First-principles data

At the PBEsol level, O substituting for N (next to 4 Al) in GaAlN2 in P3m1 (25% O) (remark: doubtful: the moment doesn't fit the electron count, so bands are partly filled on this k-mesh) shows a total spin magnetic moment of the cell of 0.514 μ_B and a largest single-site spin moment (m_max) of 0.062 μ_B. At the PBEsol level, RhIrSr2Ba2O8 in Amm2 shows a V/N of 14.2 A^3/atom. According to HSE06@PBE, the (001) surface of β-GaAlO3 in C2/m (5.6 Å film) has an electron affinity χ of 5.07 eV. At the PBEsol level, a (010) slab of VTiO4 in Pc (slab thickness = 13.7 Å) shows an E_vac − EF of 5.51 eV. At the PBE level, an arsenic substitutional on selenium (AsSe) (next to 1 Hf and 2 Ta) in a sheet of PtTaHfSe6 (1/18 substitution) shows an E_vac − EF of 4.80 eV. At the LDA level, a (001) slab of orthorhombic NiGe (slab thickness = 5.7 Å) (remark: doubtful: it includes the strain energy of another functional's geometry) shows a surface energy of 1.84 J/m2. According to PBE, In2Mn2O7 in Fd-3m has a lattice parameter a of 9.815 Å. Experimentally, it has a = 9.711 Å (cubic pyrochlore, 300 K, powder XRD). At the PBEsol level, a (100) slab of Mg4HgTe5 in I-4 (slab thickness = 10.2 Å) shows an electron affinity χ of 4.03 eV. According to LDA, a (111) slab of bcc Fe (slab thickness = 6.5 Å) has an electronic density of states near the Fermi level (within about 0.2 eV) of 1.203 states/eV per atom, a spin polarization near EF of -18.44 % and a largest single-site spin moment (m_max) of 2.993 μ_B. At the PBEsol level, Pb2SnSiCGe3 in Amm2 shows a lattice parameter a of 3.991 Å, a unit-cell edge length b of 8.291 Å, a lattice parameter c of 11.86 Å, a density of 6.697 g/cm3, a mean NN distance of 2.350 Å and a smallest interatomic separation of 2.310 Å. At the HSE06@PBE level, a (11-20) slab of CuPt-ordered Ga2PAs in R3m (slab thickness = 6.0 Å) shows an ionization potential of 5.58 eV. At the LDA level, bct C in I4/mmm shows a lattice parameter a of 4.324 Å, a lattice parameter c of 2.481 Å, a density of 3.440 g/cm3, a mean NN distance of 1.505 Å and a d_min (non-H atoms only) of 1.505 Å. In the lab, C (phase not stated) shows a density of 2.25 g/cm³ (black form). At the LDA level, the (101) surface of tetragonal InTe in I4/mcm (8.3 Å film) (remark: doubtful: it includes the strain energy of another functional's geometry) shows a surface energy of 0.48 J/m2. According to PET-MAD-S 1.6 (machine-learned potential), neutral tellurium on the selenium site (TeSe) in a sheet of HfSeTe (biaxial strain ε∥ = +4.8%, cell size 36 atoms, pure-element references) has a ΔEf of 0.63 eV. At the PBE level, a neutral vacancy on the silver sublattice (VAg) in AuAgO in Cmme (24 atoms per supercell, pure elements as reference) (remark: doubtful: it includes the strain energy of another functional's geometry) shows a ΔEf of 0.27 eV. At the PBE level, the (100) surface of HfSi2 in Fddd (5.0 Å film) shows an electronic density of states near the Fermi level (within about 0.2 eV) of 0.436 states/eV per atom.